DFT results

1. GdMg₂MnH₈ (No. 164): DFT-HSE06 calculated band gap 1.84 eV
2. KCdGeAs₂ (No. 2): r²SCAN+rVV10 volume 25.9 Å³ per atom [experiment: volume 26.13 Å³/atom (173 K, diffraction)]